Calculated properties

We ran PET-MAD-S 1.6 (machine-learned potential) on Cr [Im3̄m] (biaxially strained by -1% in the (001) plane) and found that its volume is 11.2 Å³ per atom. Experimentally, unstrained Cr (Im-3m) has a volume of 11.99 Å³/atom (diffraction).
We ran r²SCAN+rVV10 on CsRbNiC2 [P-6m2] and found that its formation energy is 0.05 eV per atom.
When Cr₃GaC₂ [P6₃/mmc] (uniaxial strain ∥ [112̄0]: -0.5%) is calculated with PET-OMat-S (machine-learned potential), the energy relative to the unstrained cell is 0.203 meV/atom and the uniaxial stress, positive in tension is -1.299 GPa.
When WCoNi6 [P4/mmm] is calculated with AM05, the density of states within about 0.2 eV of the Fermi level is 1.351 states/eV per atom, the spin polarisation near the Fermi level is -68.46 % and the largest spin moment on one atom is 1.771 μB.